Calculated properties

Within HSE06, RbKPdBr₄ in Pmmm (+3.38% shear, axes [001] and [100]) is found to have a theoretical smallest direct gap of 2.638 eV.

Within LDA, Mg2AsP3 in C2 is found to have a formation energy of -0.34 eV per atom.

Within r2SCAN, β-Si3N4 in P63/m (+0.5% biaxial strain in the (0001) plane) is found to have a volume of 10.5 Å³ per atom. Experiment gives unstrained Si3N4 (P63/m) a volume of 10.40 Å³/atom (295 K, diffraction).

Within optPBE-vdW, Y₆P₃TeS₂ in C2/m is found to have a theoretical band gap of 0.00 eV.